First-principles data

α-tungsten silicide (-1% equibiaxial strain in (100)) was studied in PBEsol (remark: without LO-TO splitting), where its highest-frequency Γ mode without LO–TO splitting equals 467 cm-1. In experiments on WSi2 (I4/mmm), the highest zone-centre phonon is 450 cm⁻¹ (film, Raman scattering). C₃Nb₃SiTa in P3m1 (lattice parameters set to Nb₃VC₃Si values) was studied in PBE, where its average nearest-neighbour interatomic distance equals 2.239 angstrom and its Ta-site bond distance averaged over the first neighbor shell equals 2.199 angstrom. Within LDA, Sc3Ga2Al3N8 in Cm (remark: doubtful: it includes the strain energy of another functional's geometry) is found to have a formation enthalpy of -1.53 eV/atom. Within PET-OMat-S (machine-learned potential), MoN₂Ru in P3m1 is found to have a bulk modulus K of 245 GPa. Within GW (G0W0@PBE), CaHfO₂Se in Amm2 (external pressure of 10 GPa) is found to have a computed bandgap of 3.33 eV. CNNb₂ in Imm2 (+3% equibiaxial strain in (010)) was studied in PBEsol, where its electronic DOS in a window of about ±0.2 eV centered on the Fermi energy equals 0.553 states/eV per atom and its Fermi-surface average of v_F equals 3.255 10⁵ m/s. Within PBEsol, AlAs₃Ga₂ in P4̄m2 (ordered, space group P4̄m2, 22% unlike pairs) is found to have a mass per unit volume of 4.705 g/cm^3, an average nearest-neighbour interatomic distance of 2.462 angstrom, a unit-cell parameter a of 4.025 angstrom and a c-axis lattice parameter of 17.04 angstrom. Si2GeO6 in C2 (-2% biaxial strain in the (001) plane) was studied in CHGNet 0.3.0 (machine-learned potential), where its total energy per atom referenced to zero strain equals 2.201 meV atom⁻¹ and its mean in-plane stress σ_∥ (positive = tensile) equals -1.298 GPa. wurtzite indium mononitride in P6₃mc was studied in B3PW91, where its computed lowest direct bandgap equals 0.799 eV. When InN (P63mc) is measured, the band gap is 0.7 eV (photoluminescence). Within LDA, Al₂InO₆Sc in P3̄m1 is found to have a conduction-band effective mass of 0.45 m0. ZrTiGe2 in P4/mmm was studied in vdW-DF-cx (remark: without LO-TO splitting), where its highest-frequency Γ mode without LO–TO splitting equals 280 cm-1. Ge₇S₈Sn in Cm was studied in r²SCAN+rVV10, where its computed bandgap equals 1.29 eV. AlGa₂InSb₄ in P1 (ordered, space group P1, 56% unlike pairs) was studied in HSEsol (remark: doubtful: it includes the strain energy of another functional's geometry), where its relative energy vs. Cm ordering equals 1.339 meV atom⁻¹. Within r2SCAN, Au₃Cu₃Sn₂ in Amm2 (remark: doubtful: it includes the strain energy of another functional's geometry) is found to have a formation enthalpy of 0.05 eV/atom. Within LDA, CdHgS₂ in P3m1 (+2% [112̄0] uniaxial strain) is found to have a computed bandgap of 0.15 eV. HfSe₂Te₂W in P6̄m2 was studied in rev-vdW-DF2 (remark: doubtful), where its electronic DOS in a window of about ±0.2 eV centered on the Fermi energy equals 0.651 states/eV per atom.